Mo2IrCo (space group P4/mmm, No. 123) by r2SCAN+SOC => average DOS within approximately ±0.2 eV of the Fermi level 0.536 states/eV per atom
FeCo3Ni3 (space group R3m, No. 160) by DFT (r2SCAN) => calculated density 8.976 g/cm³, average distance from each atom to its closest neighbor 2.464 angstrom, cell length a 2.473 angstrom, c lattice constant 42.82 angstrom, average distance from the Fe site to its 12 nearest neighbors 2.510 angstrom
Zr2Sn2S7Se (space group Cm, No. 8) by DFT (r2SCAN) => enthalpy of formation -1.06 eV per atom
VIn4 (space group Im-3m, No. 229) by mBEEF => volume 25.2 A^3/atom
Zr4Cu3 (space group I4/mmm, No. 139) by DFT-PBEsol => volume 17.7 A^3/atom
chromium thiochloride (space group P3m1, No. 156) by hybrid DFT (HSE06) => magnetic moment per atom 1.00 μ_B/atom
Mn3As (space group Pm-3n, No. 223) by DFT (LDA) => average DOS within approximately ±0.2 eV of the Fermi level 1.525 states/eV per atom, spin polarization near the Fermi level 43.45 %, largest on-site spin moment 0.945 μB
Tl2CuMnCl6 (space group C2/m), spins up-up-down by DFT-PBEsol => average distance from each atom to its closest neighbor 2.589 angstrom
ordered Mg0.5Cd0.5S (space group P4/mmm, No. 123), at a pressure of 12 GPa by hybrid DFT (HSE06) => cell length a 3.636 angstrom, c lattice constant 5.146 angstrom, calculated density 4.902 g/cm³, average distance from each atom to its closest neighbor 2.571 angstrom, minimum first-shell coordination distance d_min of Mg 2.571 angstrom, longest Mg–neighbour distance in the first coordination sphere 2.573 angstrom
LiVPb2O6 (space group R3, No. 146) by DFT-PBEsol => enthalpy of formation -1.67 eV per atom
FeNi4Cu2 (space group C2/m) by DFT-PBEsol => average DOS within approximately ±0.2 eV of the Fermi level 0.953 states/eV per atom, spin polarization near the Fermi level -59.91 %, polycrystalline shear modulus in the Voigt-Reuss-Hill approximation 87.33 GPa, VRH Young's modulus 229.5 GPa, largest on-site spin moment 2.666 μB, Poisson's ratio (Hill) 0.314
Al2BiO5 (space group C2/c, No. 15) by DFT (r2SCAN) => calculated density 6.473 g/cm³, average distance from each atom to its closest neighbor 1.926 angstrom, cell length a 9.607 angstrom, cell length b 5.390 angstrom, c lattice constant 7.257 angstrom, conventional unit cell angle β 110.5 deg
RbIn2TiCl6 (space group R3, No. 146), ε_biax = +1.5% in the (0001) plane by AM05 => magnetic moment per atom 0.10 μ_B/atom
C3H3BrO2 (space group Cmc21, No. 36), at a pressure of 4 GPa by DD-r2SCANH => computed E_g^dir 5.175 eV, median photon energy of the optical transitions 11.80 eV
MgCoPtIn (space group P4/mmm) by PBEsol+DMFT => maximum long-time d-shell magnetic moment in the paramagnetic phase 0.320 μB, largest instantaneous d-shell moment m_inst 1.374 μB, quasiparticle mass renormalization 1.478
NaCrSe2 (space group R-3m) by OFR2 => magnetic moment per atom 0.75 μ_B/atom; vs lab value: saturation moment per atom = 0.75 μB (single crystal, in a saturating field, 2 K, SQUID magnetometry)
Pb2SnHf3O9 (space group P4/mmm, No. 123) by DFT (LDA) (remark: doubtful) => CBM effective mass 0.26 m_e
ordered Ta3Te1.5S0.5 (space group Amm2, No. 38), at a pressure of 6 GPa by r2SCAN+rVV10 => average DOS within approximately ±0.2 eV of the Fermi level 0.595 states/eV per atom
Ni2FeGaN (space group P4/mmm, No. 123) by hybrid DFT (HSE06) => S-wave velocity of the polycrystalline material 3.188 km s⁻¹, Debye temperature derived from elastic moduli 477.9 K
HfMo2CrN4 (space group P-6m2, No. 187), P-6m2 ordering, 14% unlike pairs by hybrid DFT (HSE06) => largest on-site spin moment 2.712 μB
TiIr5 (space group F-43m, No. 216) by PBEsol+DMFT => maximum long-time d-shell magnetic moment in the paramagnetic phase 0.062 μB, largest instantaneous d-shell moment m_inst 1.591 μB, quasiparticle mass renormalization 1.015
Zr2BN (space group Cmcm) by PET-OMat-S (machine-learned potential) => bulk elastic modulus 196 GPa
AgCO3 (space group R-3c, No. 167), (0001) biaxial strain, ε_∥ = +3%, ε_⊥ = 0 by hybrid DFT (HSE06) => computed E_g 0.00 eV
Pb3CdS2Se2 (space group R3m, No. 160), ε_biax = -1.5% in the (11-20) plane by DFT (r2SCAN) => direction-averaged hole mass m_h (harmonic mean) 0.300 m_e, total energy per atom referenced to zero strain 3.364 meV/atom, mean in-plane stress (negative in compression) -1.337 GPa
Mg4RuAg3 (space group P4/mmm, No. 123) by DFT-PBEsol => wavenumber of the lowest-lying optical phonon at the Brillouin zone centre (negative if imaginary) 69.35 1/cm
LaLiCdAs2 (space group P3m1, No. 156), ε_biax = +1.5% in the (0001) plane by SCAN => direction-averaged hole mass m_h (harmonic mean) 0.257 m_e
PdS2 (space group Pnnm), +2.4% biaxial strain in the (100) plane by SevenNet-l3i5 (machine-learned potential) => total energy per atom referenced to zero strain 8.260 meV/atom, mean in-plane stress (negative in compression) 2.972 GPa
PdCo2Pt5Ni2 (space group P2/m, No. 10), under uniaxial strain of +2% in the [100] direction, other dimensions fixed by DFT-PBEsol => average DOS within approximately ±0.2 eV of the Fermi level 1.207 states/eV per atom, spin polarization near the Fermi level -49.53 %, largest on-site spin moment 1.950 μB, total energy per atom referenced to zero strain 6.438 meV/atom, uniaxial normal stress (compression negative) 7.497 GPa
magnesium selenide (space group R-3m, No. 166) by HSE06+D3 => volume 28.8 A^3/atom
TlSnSbBr6 (space group P312, No. 149), ε_biax = -1.2% in the (0001) plane by DFT-PBEsol => volume 36.6 A^3/atom
YbCoIn2 (space group Cmcm) by DFT (r2SCAN) => volume 20.5 A^3/atom
silicon(IV) chloride (space group I-43m, No. 217), at a pressure of 1.5 GPa by r2SCAN+D3(BJ) => energy at which optical absorption first reaches 10 per micrometre 6.840 eV, spectral reflectance at 589 nm 7.001 %, index of refraction at 589 nm 1.720, extinction coefficient at 589 nm 0.000, index of refraction at 193 nm 2.137, extinction coefficient at 193 nm 0.004